DFT results

Ni2B (I4/mcm), (1 0 1) facet, 4.8-Å-thick slab / PBEsol / surface formation energy: 2.63 J m-2
δ-Al3Ni2 (P-3m1), (0001) facet, 19.6-Å-thick slab / r2SCAN (remark: doubtful: it includes the strain energy of another functional's geometry) / surface formation energy: 1.86 J m-2
InSb, (1 1 0) facet, 11.6-Å-thick slab / LDA / VBM depth below vacuum: 4.61 eV; vs experiment: ionisation energy 4.77 eV (single crystal, (110) face, photoelectric threshold)
ZrO2 (P42/nmc), (100) surface, 5.4 Å film / PBEsol / VBM depth below vacuum: 4.74 eV
GaP, (1 1 0) facet, 9.6-Å-thick slab / PBEsol+D3(BJ) / VBM depth below vacuum: 5.32 eV; vs experiment: ionisation energy 6.01 eV ((110) face)
LaYO3 (P3m1), (11-20) facet, 7.6-Å-thick slab / PBE0@PBE / electron affinity (EA): 0.76 eV
EuGe2-type CaSi2 (P-3m1) / PBEsol / density of states within about 0.4 eV of the Fermi energy: 0.197 states/eV per atom
ordered In0.4Ga0.6As (C2) / PET-MAD-S 1.6 (machine-learned potential) / bulk modulus B_0: 59 GPa
ZrAs2 (Pnma), P dopant on an As site (P_{As}) (7-fold site), substituted fraction x = 1/16 / optB88-vdW / density of states within about 0.4 eV of the Fermi energy: 0.184 states/eV per atom
Na2BaMgP2O8 (P-3) / r²SCAN+rVV10 (remark: doubtful: it includes the strain energy of another functional's geometry) / heat of formation: -2.90 eV per atom
Mo3ReS5Se3 (Pm), As dopant on a Se site (As_{Se}) (site 2 of 3), substituted fraction x = 1/6 / PBE+D3(BJ) / unit-cell parameter a: 5.482 angstrom / unit cell dimension b: 3.171 angstrom / unit-cell edge length c: 12.32 angstrom / doped-site bond distance d_avg, averaged over the 3 nearest neighbours: 2.548 angstrom / per-atom volume change ΔV/V_0: -0.352 %
Mo4TeS3Se4, sheet / HSE06@PBE / calculated E_g: 1.88 eV
Ti4Fe5CoGa2 (Amm2) / LDA (remark: doubtful: it includes the strain energy of another functional's geometry) / energy of mixing ΔE_mix (reference states: Ti2Fe3Ga and Ti2Co3Ga, both in space group P63/mmc): 12.94 meV atom⁻¹
SrZrTe6 (Amm2), nanosheet, 1L nanosheet / PBE+D3(BJ) / energy of cleavage: 0.54 J m-2
LiCrSSe (R3m), (11-20) surface, 7.2 Å film / r2SCAN / VBM depth below vacuum: 5.07 eV
monoclinic KO3Cl, F dopant on a Cl site (F_{Cl}), substituted fraction x = 1/8 / r2SCAN / unit-cell parameter a: 4.655 angstrom / unit cell dimension b: 5.551 angstrom / unit-cell edge length c: 6.987 angstrom / doped-site bond distance d_avg, averaged over the 3 nearest neighbours: 2.038 angstrom / per-atom volume change ΔV/V_0: 0.443 %
ordered In0.5Ga1.5O3 (R3) / PBEsol / highest Γ-point phonon frequency of the simulation cell: 648.6 cm⁻¹ / energy of mixing ΔE_mix (reference states: In2O3 and Ga2O3, both in space group R-3c): 21.35 meV atom⁻¹
Sc2O2S (P63/mmc) / B3LYP / calculated largest eigenvalue gap in the neighborhood of the Fermi level: 3.587 eV / calculated electronic gap between occupied and empty levels: 3.587 eV
W5Mo2 (Fmmm), (1 0 0) facet, 6.4-Å-thick slab / r2SCAN (remark: doubtful) / density of states within about 0.2 eV of the Fermi energy: 0.749 states/eV per atom
GeSb2Se2Te2 (R3m) / PBEsol (remark: doubtful: the gap is so narrow that the bands may be inverted) / hole effective mass (harmonic mean over directions): 0.154 m_e
LaPd2Sb2 (P4/nmm), (1 0 0) facet, 9.3-Å-thick slab / PBE (remark: doubtful) / density of states within about 0.2 eV of the Fermi energy: 0.480 states/eV per atom
NbMoSe4, Ga dopant on a Nb site (Ga_{Nb}) in a sheet, x_Ga = 16.7% / LDA / work function Φ: 5.69 eV
Ga2AlSb3 (C2221), (110) surface, 11.6 Å film / PBEsol / VBM depth below vacuum: 4.60 eV
AlB5N6 (Cm) / rev-vdW-DF2 / heat of formation: -1.18 eV per atom
AgCuIn4 (I422), (1 0 0) facet, 10.2-Å-thick slab / PBE+D3(BJ) (remark: doubtful) / density of states within about 0.2 eV of the Fermi energy: 0.449 states/eV per atom
Zn2SSe (R3m) / PBEsol / calculated E_g: 1.43 eV
CuPt-ordered InAlP2 (R3m), Ge substituting for In, 1 in 7 / PBE / substitutional energy: 1.00 eV
K4Br3Cl (Im-3m), O substituting for Br, 1 in 12 / r2SCAN (remark: doubtful: it includes the strain energy of another functional's geometry) / substitutional energy: 2.93 eV
PtZnGa8, (010) film, about 12 Å thick (on the ordered crystal's own axes), with Al for the outermost Ga / PBE / density of states within about 0.2 eV of the Fermi energy: 0.389 states/eV per atom
PNbS4 (I-4), (1 0 0) facet, 8.4-Å-thick slab / PBE (remark: doubtful: the cells may differ in a second way, such as a distortion that only some of them made, so their differences needn't come from the stated change) / electron affinity (EA): 5.32 eV
TaMo (Cmmm) / PBEsol / cell volume per atom: 16.4 Å³ per atom
Sn, (001) surface slab, around 9 Å in thickness / PBEsol / unit-cell parameter a: 5.816 angstrom / mean distance to the closest neighbouring atom: 2.964 angstrom / thickness d from the bottommost to the topmost atom: 7.267 angstrom